Crystal, Symmetry, System, Theory, Remark, Result, measured
ordered In0.2Ga0.8N, "Imm2, No. 44", -, SevenNet-l3i5 (machine-learned potential), without LO-TO splitting, ω_max(Γ) 639 1/cm, -
BiVAs2Br2, "Pmm2, No. 25", -, DFT (LDA), -, formation energy per atom -0.38 eV per atom, -
VRuSi, "P31m, No. 157", -, DFT-PBEsol, -, volume 13.3 Å³/atom, -
SnGeSi2O8, Cmmm, -, DFT-HSE06, -, theoretical band-gap energy 4.45 eV, -
InAl3N4, P3m1, "+2% biaxial strain in the (0001) plane, other dimensions held", DFT-PBEsol, -, average nearest-neighbor distance 1.931 Å; shortest Al–neighbor distance in the first coordination shell 1.890 Å; longest Al–X distance (X = first-shell neighbor) 1.970 Å, -
Y4As2S3, "P-6m2, No. 187", -, DFT (LDA), -, formation energy per atom -1.84 eV per atom, -
Pt2GaSb, "Pmn21, No. 31", -, WC, -, volume 18.0 Å³/atom, -
AlB4P5, "Cm, No. 8", -, DFT-PBEsol, -, crystallographic density D_x 2.860 g/cc; average nearest-neighbor distance 2.003 Å; cell parameter a 11.02 Å; unit cell dimension b 3.298 Å; lattice parameter c 8.201 Å; lattice parameter β (conventional cell) 118.7 deg, -
Ge3Si5, Amm2, -1.6% uniaxial strain along [010], SevenNet-l3i5 (machine-learned potential), without LO-TO splitting, ω_max(Γ) 438 1/cm, -
ordered Sn0.5Si0.5O2, "P2, No. 3", at 4.5 GPa, DFT-PBE, -, theoretical band-gap energy 2.28 eV, -
MnRh2Lu, Fm-3m, -, r2SCAN+rVV10, -, volume 16.0 Å³/atom, -
VMnO3, R32, -, DFT-PBEsol, -, highest spin magnetic moment among all atomic sites 3.909 μ_B, -
ordered Al2.5In0.5N2As, "Cm, No. 8", -1.2% uniaxial strain along [001], DFT-PBEsol, -, theoretical band-gap energy 0.00 eV, -
InGa3Al2N6, Cm, "+2% uniaxial strain along [100], other dimensions held", DFT-PBEsol, -, hole conductivity effective mass (directional harmonic mean) 0.504 m_0; E(ε) − E(0) 4.480 meV per atom; σ_uniaxial (tensile > 0) 6.255 GPa, -
ordered In0.5Ga0.5S, -, nanosheet, RPBE, doubtful, electron affinity 4.63 eV, -
ordered Hf0.5Zr0.5O2, "Pc, No. 7", +2% biaxial strain in the (010) plane, HSE06@PBE, -, theoretical lowest direct bandgap 6.019 eV, -
ordered Sc0.75In0.25N, "P21/m, No. 11", -, DFT-r2SCAN, -, cell parameter a 5.556 Å; unit cell dimension b 3.226 Å; lattice parameter c 10.66 Å; crystallographic density D_x 5.390 g/cc; average nearest-neighbor distance 2.245 Å; lattice parameter β (conventional cell) 99.67 deg, -
MnP-type zirconium monotelluride, "Pnma, No. 62", -, revTPSS, -, electronic density of states near the Fermi level (within about 0.2 eV) 0.380 states/eV per atom, -
cristobalite-type boron arsenate, -, -1.5% biaxial strain in the (110) plane, DFT-PBEsol, -, static dielectric constant 5.8, -
ordered Hf0.5Ti0.5Si, "Pmc21, No. 26", -3% uniaxial strain along [010], revTPSS, -, electronic density of states near the Fermi level (within about 0.2 eV) 0.251 states/eV per atom, -
CdIn2SnO6, "P-6m2, No. 187", -, DFT-r2SCAN, -, formation energy per atom -1.51 eV per atom, -
Sc4GeAlC2, "P-6m2, No. 187", -1.5% uniaxial strain along [0001], PET-OMat-S (machine-learned potential), -, volume 17.2 Å³/atom, -
Li3VTe4, Pm-3m, -, PET-OMat-S (machine-learned potential), -, minimum optical phonon frequency ω_min at the Γ point (imaginary modes negative) -67.26 1/cm, -
Na3OCl, Pm-3m, +2% biaxial strain in the (001) plane, DFT (LDA), -, volume 17.4 Å³/atom, unstrained Na3OCl (Pm-3m): volume 18.18 Å³/atom (diffraction)
TaMoSe4, "P-6m2, No. 187", +1.2% uniaxial strain along [1-100], PBE+D3(BJ), -, mean lateral strain ε_lat -0.225 %, -
BaNi2P2O8, "R-3, No. 148", -, PW91, doubtful: it includes the strain energy of another functional's geometry, formation energy per atom -2.01 eV per atom, -
Fe3Co2, "Fmmm, No. 69", -, DFT-PBEsol, -, longest Co–X distance (X = first-shell neighbor) 2.414 Å, -
Ag2MnSn, "Fm-3m, No. 225", on the lattice of Ni2MnSn, DFT-PBEsol, -, average nearest-neighbor distance 2.582 Å; ⟨d⟩ from the Ag site to its 8 NNs 2.582 Å, -
LiC, Immm, -, HSE06@PBE, -, theoretical lowest direct bandgap 4.534 eV, -
GeC7, "P-43m, No. 215", -, DFT-PBE, -, cell parameter a 3.865 Å; crystallographic density D_x 4.506 g/cc; average nearest-neighbor distance 1.655 Å, -
Ti3Co2NiSi3, "Amm2, No. 38", +2.25% biaxial strain in the (001) plane, DFT-PBE, -, cell parameter a 3.787 Å; unit cell dimension b 10.68 Å; lattice parameter c 5.975 Å; crystallographic density D_x 5.560 g/cc; average nearest-neighbor distance 2.417 Å; shortest Ti–neighbor distance in the first coordination shell 2.578 Å, -
RuTa3O8, "Cmmm, No. 65", -, DFT-PBE, -, electronic density of states near the Fermi level (within about 0.4 eV) 0.190 states/eV per atom, -